Calculated properties

* SnO(SO4) (C2/c, #15): hybrid DFT (HSE06) static dielectric constant 7.9
* ZnMnSi2O6 (C2/c, #15): r²SCAN, with HSE06's ε∞ static dielectric constant 7.6
* Fe2O2(TeO3) (P21/c, #14): r²SCAN+U, with HSE06's ε∞ static dielectric constant 17.3
* orthorhombic indium(II) sulfide: HSEsol static dielectric constant 13.7
* K2Cd(CO3)2 (R-3m, #166): DFT (r2SCAN) static dielectric constant 7.3
* TiTaSbO6 (P-1): r²SCANh static dielectric constant 40.0
* SrZnB2O5 (C2, #5): PBE0 static dielectric constant 8.1
* BeTe (F-43m): hybrid DFT (HSE06) static dielectric constant 8.0
* Cu2MoO5 (C2/m, #12): r²SCAN, with HSE06's ε∞ static dielectric constant 8.7
* Sc2MoO6 (P321, #150): r²SCANh static dielectric constant 40.1
* α-quartz beryllium difluoride (P3121, #152): r²SCAN0 static dielectric constant 3.3
* ordered CuIn0.5Al0.5S2 (I-4, #82): r²SCANh static dielectric constant 8.6
* Li3Co3Ge6O16 (P21, #4): r²SCAN+U, with HSE06's ε∞ static dielectric constant 10.9
* AlSiCN (P3m1, #156): DFT (r2SCAN) static dielectric constant 9.4
* La3AlO6 (Cmc21): r²SCANh static dielectric constant 16.6
* W3TeO12 (P1): r²SCAN+U static dielectric constant 30.8
* CoMn2O4 (I41/amd): r²SCAN+U, with HSE06's ε∞ static dielectric constant 11.7
* orthorhombic perovskite scandium chromite: r²SCAN+U, with HSE06's ε∞ static dielectric constant 19.3
* RaCaDy4O8 (Pmc21, #26): PBE0 static dielectric constant 21.9
* ilmenite nickel titanium trioxide (R-3, #148): r²SCAN+U, with HSE06's ε∞ static dielectric constant 18.1 [experiment: static permittivity 18 (ceramic)]
* InNb3O9 (P21, #4): DFT (r2SCAN) static dielectric constant 48.7
* Al9Si2O16(BO3) (Cm): r²SCAN0 static dielectric constant 6.4
* calcium metavanadate (C2/m, #12): DFT (r2SCAN) static dielectric constant 11.3 [experiment: static permittivity 10.2 (monoclinic, ceramic, microwave frequency, 95.5% dense)]
* ordered ZnSn0.5Si0.5As2 (I-4, #82): r²SCANh static dielectric constant 13.0
* LiSiBO4 (I-4, #82): r²SCAN+rVV10 static dielectric constant 5.8
* ordered ZnSiAs0.5P1.5 (C2, #5): HSEsol static dielectric constant 10.9
* calcium monoaluminate (P21/m, #11): DFT (r2SCAN) static dielectric constant 9.8
* ordered Ba0.2Sr0.8O (C2/m, #12): r²SCANh static dielectric constant 20.3
* Ga2Te5 (I4/m): HSEsol static dielectric constant 23.2
* CaTa4O11 (P6322, #182): r²SCANh static dielectric constant 35.9 [experiment: static permittivity 30 (in the basal plane, LCR meter)]
* Ni2Co(PO4)2 (P21/c, #14): r²SCAN+U, with HSE06's ε∞ static dielectric constant 6.5
* defect chalcopyrite mercury indium selenide: r²SCAN+rVV10 static dielectric constant 12.6